Calculated properties

Task: estimate the DFT-PBE result for In4S3Se3 (R32).
Answer: bulk modulus 62 GPa

Task: estimate the DFT (LDA) result for 4H-silicon.
Answer: bulk modulus 97 GPa
When Si (diamond, Fd-3m) is measured, the bulk modulus is 99 GPa.

Q: What does PET-MAD-S 1.6+D3(BJ) (machine-learned potential) give for In4TeSeS2 (P3m1)?
A: The bulk modulus is 29 GPa.

Q: What does PBE+U give for Zn6SnO8 (Fm-3m)?
A: The bulk modulus is 136 GPa.

Q: What does MACE-MPA-0 (machine-learned potential) give for CdMnTe2 (C2/m)?
A: The bulk modulus is 47 GPa.
In the lab, Cd0.5Mn0.5Te (alloy, zincblende, F-43m) shows a bulk modulus of 40 GPa (ultrasonic).

Task: estimate the PET-OMat-S (machine-learned potential) result for Ga7N2P3As2 (Imm2).
Answer: bulk modulus 84 GPa

Q: What does PET-OMAD-S (machine-learned potential) give for TaNb3As2N2 (Cm)?
A: The bulk modulus is 222 GPa.

Q: What does MACE-MPA-0 (machine-learned potential) give for Mg3Cd5S7Se (P3m1)?
A: The bulk modulus is 50 GPa.

Q: What does PET-OMat-S (machine-learned potential) give for CrMn3Ge4 (R3)?
A: The bulk modulus is 120 GPa.

Q: What does DFT-PBEsol give for WMo2N3 (C2/m)?
A: The bulk modulus is 392 GPa.

Q: What does PET-OMat-S (machine-learned potential) give for MnZnCo4S8 (F-43m)?
A: The bulk modulus is 89 GPa.

Task: estimate the PET-MAD-S 1.6 (machine-learned potential) result for simple cubic bismuth.
Answer: bulk modulus 46 GPa
In experiments on Bi (R-3m), the bulk modulus is 34.2 GPa (at 4.2 K, from ultrasonic wave velocities, on a single crystal).

Q: What does GFN1-xTB (tight binding) give for ordered AlP0.5As0.5 (Cc)?
A: The bulk modulus is 69 GPa.

Q: What does DFT-PBEsol give for wurtzite InSb (P63mc)?
A: The bulk modulus is 44 GPa.
In experiments on InSb (F-43m), the bulk modulus is 46.9 GPa.

Task: estimate the PET-OMat-S+D3(BJ) (machine-learned potential) result for ordered ZnCl1.5Br0.5 (P3m1).
Answer: bulk modulus 26 GPa

Q: What does DFT-PBE give for Y4As3F3 (P2/m)?
A: The bulk modulus is 66 GPa.

Task: estimate the PET-OMat-S (machine-learned potential) result for Hf2ZrTiN4 (Cm).
Answer: bulk modulus 245 GPa

Task: estimate the DFT-PBE result for ordered In0.25Ga0.75Sb (Amm2).
Answer: bulk modulus 42 GPa

Task: estimate the SevenNet-0 (machine-learned potential) result for Li2NbBiO6 (R3).
Answer: bulk modulus 64 GPa

Task: estimate the DFT-PBEsol result for Mg2CdZnSe4 (C2/m).
Answer: bulk modulus 70 GPa

Task: estimate the DFT-PBEsol result for wurtzite gallium phosphide.
Answer: bulk modulus 84 GPa
As measured, GaP (cubic, F-43m) has a bulk modulus of 89 GPa.

Q: What does PW91 give for wurtzite AlAs (P63mc)?
A: The bulk modulus is 68 GPa.
When AlAs (F-43m) is measured, the bulk modulus is 78.1 GPa.

Q: What does PET-OMat-S (machine-learned potential) give for Mg2PbSbBr3 (P4/mmm)?
A: The bulk modulus is 31 GPa.

Q: What does MACE-MPA-0 (machine-learned potential) give for Pt2CuIn (P4/mmm)?
A: The bulk modulus is 162 GPa.

Q: What does DFT-r2SCAN give for BaMg2Bi2 (P-3m1)?
A: The bulk modulus is 36 GPa.

Task: estimate the SevenNet-l3i5 (machine-learned potential) result for cubic strontium stannate (Pm-3m) (P = 12 GPa).
Answer: bulk modulus 198 GPa

Q: What does PET-OMAD-S (machine-learned potential) give for W6ZnSiS6 (P-6)?
A: The bulk modulus is 71 GPa.

Task: estimate the DFT-PBEsol result for LaAgO2 (R-3m).
Answer: bulk modulus 102 GPa

Q: What does MACE-MPA-0 (machine-learned potential) give for lithium metathioborate (I-42d)?
A: The bulk modulus is 80 GPa.

Q: What does PET-OMat-S (machine-learned potential) give for IrCo2Ag (P4/mmm)?
A: The bulk modulus is 175 GPa.

Q: What does CHGNet 0.3.0 (machine-learned potential) give for germanium?
A: The bulk modulus is 54 GPa.
Experiment gives it a bulk modulus of 75 GPa (diamond, 300 K).

Task: estimate the PET-MAD-S 1.6 (machine-learned potential) result for ordered Sn0.0625Ge0.5625Si0.375 (P3m1).
Answer: bulk modulus 71 GPa